## Sr2SH2 (space group I4/mmm)
r2SCAN results
remark: without LO-TO splitting
highest-frequency Γ mode without LO–TO splitting: 983 cm⁻¹

## Ga2AlSb3 (space group I-4m2), +3.6% uniaxial strain along [100]
r2SCAN results
remark: without LO-TO splitting
highest-frequency Γ mode without LO–TO splitting: 324 cm⁻¹

## Al3GaN4 (space group P-4m2)
r2SCAN results
remark: without LO-TO splitting
highest-frequency Γ mode without LO–TO splitting: 838 cm⁻¹

## Cd4SnSe5 (space group I-4)
r2SCAN results
remark: without LO-TO splitting
highest-frequency Γ mode without LO–TO splitting: 180 cm⁻¹

## Sn4ZnMg7 (space group P-43m), constrained to the Mg7ZnGe4 lattice
r2SCAN results
remark: without LO-TO splitting
highest-frequency Γ mode without LO–TO splitting: 349 cm⁻¹

## ScHg2AgSe3S (space group Cm)
PET-OMat-S+D3(BJ) (machine-learned potential) results
remark: without LO-TO splitting
highest-frequency Γ mode without LO–TO splitting: 338 cm⁻¹

## RuGe2 (space group C2/m), pressure: 20 GPa
PBEsol results
remark: without LO-TO splitting
highest-frequency Γ mode without LO–TO splitting: 389 cm⁻¹

## VTi3CN (space group Imm2)
PBEsol results
remark: without LO-TO splitting
highest-frequency Γ mode without LO–TO splitting: 719 cm⁻¹

## BeHgGeTe4 (space group I-4)
PBEsol results
remark: without LO-TO splitting
highest-frequency Γ mode without LO–TO splitting: 453 cm⁻¹

## Zr4Se3S5 (space group Cm)
GFN1-xTB (tight binding) results
remark: doubtful: it relaxed to a cell whose proportions differ from the given one's by over 8%; without LO-TO splitting
highest-frequency Γ mode without LO–TO splitting: 283 cm⁻¹

## paramontroseite vanadium dioxide, +2.4% biaxial strain parallel to (010)
r2SCAN results
remark: without LO-TO splitting
highest-frequency Γ mode without LO–TO splitting: 592 cm⁻¹
experimental value: unstrained VO2 (low-temperature phase, P21/c): highest zone-centre phonon = 710 cm⁻¹ (infrared-active, E perpendicular to a_m, infrared spectroscopy)

## NiAs-type aluminum arsenide (space group P6_3/mmc), +2.4% biaxial strain parallel to (0001)
LDA results
remark: without LO-TO splitting
highest-frequency Γ mode without LO–TO splitting: 408 cm⁻¹
experimental value: unstrained AlAs (zinc blende, F-43m): highest zone-centre phonon = 363 cm⁻¹ (Raman)